Calculated properties

PBE run on Ba3 Mg1 O9 Sb2 (space group #194) finished: volume = 14.8 Å³ per atom [experiment: volume = 14.21 Å³/atom (diffraction)]
PBEsol run on ThRh3 (space group Pm-3m) finished: lattice constant a = 4.071 Å [experiment: a = 4.11 Å (AuCu3 type, polycrystal, 298 K, about 2% off stoichiometry, Rh-poor, X-ray powder diffraction)]